DFT results

Formula	Space group	Theory	Mean atomic volume [Å^3/atom]	lab value
Sc2GaAs	Cmcm	r²SCAN	20.4	-
ScHf2N3	P-3m1	r²SCAN	11.5	-
CaF2-type PtAl2	-	r²SCAN	17.1	volume 17.20 Å³/atom (diffraction)
Cu2MgSe2	P-3m1	r²SCAN	17.8	-
cubic Laves phase ScCo2	-	r²SCAN	13.7	volume 13.63 Å³/atom (diffraction)
RbCuMnSe2	I-4m2	r²SCAN	24.0	-
α-MnMoO4	-	r2SCANh	14.2	volume 14.23 Å³/atom (diffraction)
LiBH3	C2/m	r2SCAN+rVV10	7.1	-
InSiTe3	P-31m	rev-vdW-DF2	31.2	-
Li3RhAl4	Im-3m	r²SCAN	13.8	-
Nd3Pt8Ga3	C2/m	r²SCAN	19.0	-
YBr2Cl	C2/m	r2SCAN+rVV10	33.4	-